Simulation summary

Compound; Space group; System; experimental value; Method; Volume [Å³/atom]
SnSiGe2; R3m; -1.2% uniaxial strain along [0001]; -; PET-MAD-S 1.6 (machine-learned potential); 25
zinc-blende ZnSe; F-43m; -1.2% uniaxial strain along [110]; unstrained ZnSe (F-43m): volume 22.76 Å³/atom (diffraction); Stillinger-Weber (force field); 23
ordered In0.25Ga0.75P; R3m; +3% biaxial strain in the (0001) plane; -; GFN1-xTB (tight binding); 24
SbNbBi2Cl2; P3m1; -; -; PBE+D3(BJ); 24
ZrW3TiC5; R3m; +1.2% biaxial strain in the (0001) plane; -; GGA-PBEsol; 11
ordered Ga0.5Al0.5P; P3m1; -; -; GFN1-xTB (tight binding); 22
PbSnSe2; R-3m; -; -; GGA-PBE; 29
RuCo3Ge2Si2; Cm; -2% biaxial strain in the (001) plane; -; MACE-MPA-0 (machine-learned potential); 13
ordered InP0.5Sb0.5; R3m; +1.2% uniaxial strain along [1-100]; -; GGA-PBE; 31
NbNiSi; F-43m; at 6 GPa; -; GGA-PBEsol; 14
Y3TiO6; P-62m; +0.75% biaxial strain in the (0001) plane; -; MACE-MPA-0 (machine-learned potential); 18
marcasite-type RuSb2; Pnnm; +1% biaxial strain in the (001) plane; unstrained RuSb2 (Pnnm): volume 21.05 Å³/atom (diffraction); PET-OMat-S+D3(BJ) (machine-learned potential); 21